DFT results

ZrN [P-62m], -1.2% biaxial strain in the (0001) plane by DFT-PBEsol => cell volume per atom 12.7 Å³/atom; vs measured: unstrained ZrN (Fm-3m): volume 11.99 Å³/atom (diffraction)
RbScO2 [#194], uniaxial [1-100] strain of +2% by PET-OMAD-S (machine-learned potential) => cell volume per atom 14.5 Å³/atom; vs measured: unstrained RbScO2 (P63/mmc): volume 14.63 Å³/atom (diffraction)
HgSb2Se2Cl2 [C2/m], +0.8% biaxial strain in the (001) plane by DFT-PBEsol => cell volume per atom 27.5 Å³/atom
BaHfSe3 [#167] by MACE-MPA-0 (machine-learned potential) => cell volume per atom 28.3 Å³/atom
rutile vanadium(IV) oxide, at a pressure of 2.5 GPa by DFT (LDA) (remark: doubtful) => cell volume per atom 9.3 Å³/atom; vs measured: VO2 (P42/mnm) at ambient pressure: volume 9.77 Å³/atom (diffraction)
Cu2CdSnSeTe3 [#8], uniaxial [010] strain of +3% by DFT-PBEsol => cell volume per atom 28.3 Å³/atom
Au3Ag2 [#12], +1.2% equibiaxial strain in (001) by r²SCAN+rVV10 => cell volume per atom 17.2 Å³/atom
Ba3PtAu2Sb3 [#155] by DFT-HSE06 => cell volume per atom 30.9 Å³/atom
TiNi2Cu [#119] by SevenNet-l3i5 (machine-learned potential) => cell volume per atom 12.1 Å³/atom
SrFeCoSi2 [#119], +2.25% equibiaxial strain in (001) by DFT-r2SCAN => cell volume per atom 17.1 Å³/atom
Ni2Sn [#227] by DFT-PBEsol => cell volume per atom 13.6 Å³/atom
Ag2InGaSSe3 [#1] by r²SCANh => cell volume per atom 25.4 Å³/atom
Sc2AsPS8 [#1] by r²SCAN+D3(BJ)-ATM => cell volume per atom 22.5 Å³/atom
Cd2Fe3Si [#166], +2.4% equibiaxial strain in (0001) by DFT (LDA) => cell volume per atom 13.7 Å³/atom
InMnVCl6 [P312] by DFT-PBEsol => cell volume per atom 25.6 Å³/atom
KNa2Sb [Fm-3m] by PET-OMat-S (machine-learned potential) => cell volume per atom 29.8 Å³/atom
LaAuZn2 [#160] by MACE-MPA-0 (machine-learned potential) => cell volume per atom 22.2 Å³/atom
ZrGaSe [#129] by SevenNet-0 (machine-learned potential) => cell volume per atom 19.9 Å³/atom
MgV2Te4 [C2/m] by MACE-MPA-0 (machine-learned potential) => cell volume per atom 25.7 Å³/atom
RbK2AgO2 [#139] by r²SCAN+D3(BJ) => cell volume per atom 22.5 Å³/atom
Zn3SSeTe [#44] by DFT-r2SCAN => cell volume per atom 23.5 Å³/atom
Zr2CuZn [#123] by SevenNet-0 (machine-learned potential) (remark: doubtful: it relaxed to a cell whose proportions differ from the given one's by over 8%) => cell volume per atom 18.1 Å³/atom
ScInAl2N4 [P-4m2], at 15 GPa by DFT-r2SCAN => cell volume per atom 11.7 Å³/atom
ZnIn2TiO6 [#146] by SevenNet-l3i5 (machine-learned potential) => cell volume per atom 12.5 Å³/atom